Curie-Weiss temperature, by material and method

pyrochlore Y2Ru2O7. Calculations give -450 K with DFT (r2SCAN). Experiment gives -1100 K (pyrochlore).

Sr2CuOsO6 (I4/m). Calculations give 78 K with DFT (r2SCAN). Measurements give -40 K (from a Curie–Weiss fit).

α-quartz-type FePO4 (P3121). Calculations give -80 K with r2SCAN+U. In the lab it is -60 K (trigonal).

CdCl2-type CoCl2. Calculations give 28 K with r2SCAN+U fit to orders, 28 K with r2SCAN+U+rVV10 and 28 K with r2SCAN+U+rVV10 fit to orders. Experiment gives 38.1 K (CdCl2 type, magnetic susceptibility) and 38 K.

NiVO3 (P-1). Calculations give -51 K with DFT (r2SCAN). Experiment gives -129.5 K (triclinic distorted ilmenite, dc susceptibility).

NaVF3 (Pnma). Calculations give -14 K with r2SCAN+U. Measurements give -52.5 K (distorted perovskite, magnetic susceptibility) and -59 K (distorted perovskite, magnetic susceptibility).

CdI2-type MnI2. Calculations give 7.6 K with r2SCAN+U+rVV10. In the lab it is -4 K (fit 35-200 K).

CaCr2O4 (Pmmn). Calculations give -304 K with DFT (r2SCAN). Measurements give -564 K (from a Curie–Weiss fit, on a single crystal).